DFT results

Mg4LaZn (space group P4/mmm) was studied in r²SCAN+rVV10, where its enthalpy of formation equals -0.07 eV/atom.

NaCaInF6 (space group P3) was studied in r2SCAN, where its enthalpy of formation equals -3.33 eV/atom.

Within rVV10, ZnSnSeTe (space group Pmn21, No. 31) is found to have an enthalpy of formation of -0.34 eV/atom.

Within mBEEF, AlCaSiO4F (space group C2/c, No. 15) is found to have an enthalpy of formation of -3.45 eV/atom. In experiments on AlCaSiO4F (C2/c), the formation enthalpy is -2733 kJ/mol (298.15 K, thermodynamic retrieval using the calorimetric entropy).

Within r²SCAN+D3(BJ), BiAuLiCs (space group Ama2, No. 40) (remark: doubtful: it includes the strain energy of another functional's geometry) is found to have an enthalpy of formation of -0.42 eV/atom.

Sc2SeP (space group R-3m, No. 166) was studied in SOGGA, where its enthalpy of formation equals -1.68 eV/atom.

Within rMS-RPBEl, Zr4HfS10 (space group C2/m, No. 12) (remark: doubtful: it includes the strain energy of another functional's geometry) is found to have an enthalpy of formation of -1.51 eV/atom.

AsPS3 (space group Pc, No. 7) was studied in rVV10, where its enthalpy of formation equals -0.26 eV/atom.

LiYTe2 (space group P3m1) was studied in PET-OMat-S (machine-learned potential), where its enthalpy of formation equals -1.31 eV/atom.

Within rev-vdW-DF2, MoW2S3Se3 (space group Cm, No. 8) (remark: doubtful: it includes the strain energy of another functional's geometry) is found to have an enthalpy of formation of -0.79 eV/atom.

GaLuY2N (space group P4/mmm, No. 123) was studied in r2SCAN, where its enthalpy of formation equals -1.13 eV/atom.

Cs4Zn2SnSi (space group Amm2) was studied in OFR2, where its enthalpy of formation equals -0.15 eV/atom.

Within LDA, NiSiP (space group F-43m, No. 216) is found to have an enthalpy of formation of -0.21 eV/atom.

Within PBEsol, Ga3InN3As (space group P3m1) is found to have an enthalpy of formation of -0.29 eV/atom.

NbSi4C5 (space group P3m1) was studied in PET-OMat-S (machine-learned potential), where its enthalpy of formation equals -0.09 eV/atom.

Within r2SCAN, MoCo3N4 (space group Pmn21, No. 31) is found to have an enthalpy of formation of 0.01 eV/atom.

NiRhSc2 (space group P4/mmm, No. 123) was studied in vdW-DF-cx, where its enthalpy of formation equals -0.78 eV/atom.

Within LAK, ZrSc2Mg (space group P4mm, No. 99) is found to have an enthalpy of formation of 0.00 eV/atom.

As3S3O2 (space group I4/mmm, No. 139) was studied in vdW-DF (remark: doubtful: it includes the strain energy of another functional's geometry), where its enthalpy of formation equals -0.40 eV/atom.

VCaB4 (space group P6/mmm, No. 191) was studied in SevenNet-0 (machine-learned potential), where its enthalpy of formation equals -0.54 eV/atom.

Within SCAN+rVV10, ScZn2SbS5O (space group P1) (remark: doubtful: it includes the strain energy of another functional's geometry) is found to have an enthalpy of formation of -1.05 eV/atom.

Within rVV10, Zr2BC (space group Amm2, No. 38) is found to have an enthalpy of formation of -0.43 eV/atom.

Within MACE-MPA-0 (machine-learned potential), MgPd2Cu (space group Fm-3m) is found to have an enthalpy of formation of -0.48 eV/atom.

Within HSE06, Ta3NbCr8 (space group P-4m2) is found to have an enthalpy of formation of 0.62 eV/atom.

Within MACE-MPA-0 (machine-learned potential), VHf2S2Se4 (space group P3m1, No. 156) (remark: doubtful: it includes the strain energy of another functional's geometry) is found to have an enthalpy of formation of -1.14 eV/atom.

Ba2Ag5AsSe5S (space group Cm) was studied in HSE06 (remark: doubtful: it includes the strain energy of another functional's geometry), where its enthalpy of formation equals -0.73 eV/atom.

Ir4EuSrGe4 (space group Cmmm, No. 65) was studied in r2SCAN, where its enthalpy of formation equals -0.75 eV/atom.

Within PET-OMAD-S (machine-learned potential), Ag2ScSr (space group P4/mmm, No. 123) is found to have an enthalpy of formation of -0.22 eV/atom.

Within r2SCAN, SnCaTe2 (space group P4/mmm, No. 123) is found to have an enthalpy of formation of -1.09 eV/atom.

In6PAs5 (space group P-4m2, No. 115) was studied in LDA (remark: doubtful: it includes the strain energy of another functional's geometry), where its enthalpy of formation equals -0.20 eV/atom.

Within HSE06, VTa4CN4 (space group P3m1, No. 156) (remark: doubtful: it includes the strain energy of another functional's geometry) is found to have an enthalpy of formation of -1.10 eV/atom.

Within MACE-MPA-0 (machine-learned potential), Al3Co4Ge (space group P4/mmm, No. 123) is found to have an enthalpy of formation of -0.48 eV/atom.